DFT results

When NaVO2 (C2/m, #12) (ε_biax = +2.4% in the (100) plane) is calculated with r²SCAN+rVV10, the volume is 10.5 Å³ per atom.

We ran PBEsol on In2GaPAs2 (P3m1) (+1% uniaxial strain along [0001]) and found that its volume is 25.6 Å³ per atom.

We ran MACE-MPA-0+D3(BJ) (machine-learned potential) on ordered MoS1.5Se0.5 (P3m1, #156) (-3% uniaxial strain parallel to [1-100]) and found that its volume is 18.1 Å³ per atom.

Experimentally, ZrRu (Pm-3m) has a volume of 17.16 Å³/atom (diffraction). We ran revPBE on B2 ZrRu and found that its volume is 17.7 Å³ per atom.

As measured, unstrained ZnSiO3 (C2/c) has a volume of 11.05 Å³/atom (diffraction). When ZnSiO3 (Cm, #8) (+2% uniaxial strain parallel to [001]) is calculated with PBEsol, the volume is 10.0 Å³ per atom.

Experimentally, PbS (Fm-3m) has a volume of 26.15 Å³/atom (diffraction). We ran r2SCAN on galena (PbS) (Fm-3m) and found that its volume is 26.4 Å³ per atom.

We ran PBEsol on WMo5 (P2/m, #10) (-0.5% uniaxial strain parallel to [100]) and found that its volume is 15.4 Å³ per atom.

Experiment gives GeO2 (P42/mnm) a volume of 9.23 Å³/atom (diffraction). When GeO2 (I41/amd) is calculated with MACE-MPA-0 (machine-learned potential), the volume is 10.8 Å³ per atom.